Compound; Space group; System; Method; Remark; net spin moment [μB/atom]; measured
silver manganese oxide (Ag2Mn2O3); P4_32_12; -; r²SCAN; -; 0.0; -
Co-Al compound CoAl; R-3m; +1% biaxial strain in the (0001) plane, other dimensions held; DFT-LDA; -; 0.6; -
PtCo2As2; Ibam; -; GGA-PBE; -; 0.0; -
Ba-Fe-Al compound BaFe2Al9; P6/mmm; -; GGA-PBE; -; 0.0; -
TmNiSb; F-43m; -; r²SCAN; -; 0.6; -
Mn3Pt; P-4m2; -1.5% biaxial strain in the (001) plane; r²SCAN; -; 0.0; -
Mn-Fe-Pd-Ni compound MnFePdNi; P4mm; -; GGA-PBEsol; -; 1.8; -
CaMnO2; C2/m; -2.4% biaxial strain in the (001) plane; r²SCAN; -; 0.0; -
TiWCo4; F-43m; -; DFT-LDA; -; 0.0; -
barium manganese antimonide (BaMn2Sb2); I4/mmm; -; revTPSS; -; 0.0; -
lithium iron fluoride (LiFe3F7); C2/c; -; PBE+U; -; 0.0; -
hafnium titanium chromium nitride (Hf2TiCrN4); P2/m; -; r2SCAN+rVV10; -; 0.2; -
cementite (Fe3C); Pnma; -; GGA-PBEsol; -; 1.2; saturation moment per atom 1.2 μB (cementite, 291 K, average per Fe atom at 18 C)
BaV4P4; Cmce; -; GGA-PBE; -; 0.0; -
Ru3Si; Fm-3m; -; r²SCAN; -; 0.8; -
Pt-Ni-Al compound PtNi6Al; P4/mmm; -; GGA-PBEsol; -; 0.3; -
fcc Co; -; -; SCAN; -; 1.8; saturation moment per atom 1.7 μB (fcc, bulk phase value)
strontium copper tungsten oxide (Sr2CuWO6); Fm-3m; -; WC; doubtful: the run may have ended in a false, metastable or unconverged electronic or spin state; 0.0; -
perovskite CoSrO3; -; -1% biaxial strain in the (001) plane; GGA-PBEsol; -; 0.5; CoSrO3 (Pm-3m): net moment 0.5 μB/atom (on a bulk sample)
strontium ruthenium tin oxide (Sr2RuSnO6); C2/m; -; GGA-PBE; -; 0.2; -
Mn5S4Se; R3m; on the lattice of Cd5S4Se; GGA-PBEsol; -; 2.5; -
Ru6GeSn; R-3m; -; DFT-LDA; -; 0.1; -
Co-Ni-Sn compound Co2NiSn; F-43m; -; GGA-PBEsol; -; 0.7; -
Fe-Co-Pt compound FeCoPt; P3m1; -; GGA-PBE; -; 1.6; -
Co-Zn compound CoZn; P-6m2; +1.5% biaxial strain in the (0001) plane; GGA-PBE; -; 0.7; -
strontium iron oxide (Sr3Fe2O5); Immm; +1% biaxial strain in the (001) plane, other dimensions held; DFT-LDA; doubtful; 0.5; -
Mn3FeSi4; R3; -; DFT-LDA; -; 0.4; -
Cu2MnGaTe4; I-4; +1.6% biaxial strain in the (001) plane; r²SCAN; -; 0.5; -
vanadium molybdenum nitride (VMoN2); R-3m; on the lattice of ZrMoN2; r²SCAN; doubtful; 0.3; -
Co-Pd-Ni compound CoPd3Ni2; C2/m; -4.5% uniaxial strain along [001]; GGA-PBEsol; -; 0.7; -
L12 NiFe3; -; -2.4% biaxial strain in the (111) plane; GGA-PBEsol; -; 1.3; -
Mn-Fe-Pt compound MnFePt6; P4/mmm; -; GGA-PBEsol; -; 1.1; -